DFT results

## BaGe4O9 (barium tetragermanate) (space group C2)
r²SCAN results
formation energy: -2.07 eV per atom

## SrIr4Al2Si2 (space group P4/mmm)
r²SCAN results
formation energy: -0.96 eV per atom

## Sc2GaC MAX phase
r²SCAN results
formation energy: -0.62 eV per atom

## Be12GeSi8B3C9N3 (space group P6_3cm)
r²SCAN results
formation energy: -0.24 eV per atom

## HfPd6Sn (space group P4/mmm)
r²SCAN results
formation energy: -0.70 eV per atom

## TaNbSi (space group P4/mbm)
r²SCAN results
formation energy: -0.62 eV per atom

## B-vanadium pentoxide (space group C2/c)
r2SCAN+U+rVV10 results
formation energy: -2.25 eV per atom
experimental value: V2O5 (Pmmn): formation enthalpy = -373 kcal/mol, or -2.31 eV/atom (298 K)

## LiBeVO4 (space group R3)
r²SCAN results
formation energy: -2.67 eV per atom

## YGaI (space group P-3m1)
r2SCAN+D4 results
formation energy: -1.22 eV per atom

## BaRhIn (space group P2_1/c)
r2SCAN+rVV10 results
formation energy: -0.48 eV per atom

## Ac6WO12 (space group R-3)
r2SCAN+rVV10 results
formation energy: -3.48 eV per atom

## Hf12O23 (space group P1)
SCAN results
formation energy: -3.65 eV per atom

## Zr15Ni16Sn14Sb2 (space group I-42m)
r²SCAN results
formation energy: -0.70 eV per atom

## GeS2 (germanium disulfide) (space group P-3)
r2SCAN+D4 results
formation energy: -0.27 eV per atom
experimental value: GeS2 (P21/c): formation enthalpy = -125 kJ/mol (at 298 K, by fluorine bomb calorimetry)

## PbSbTeSeI (space group P321)
r2SCAN+rVV10 results
formation energy: -0.42 eV per atom

## ordered Ge0.25Si0.75C (space group P3m1)
r2SCAN+rVV10 results
formation energy: -0.15 eV per atom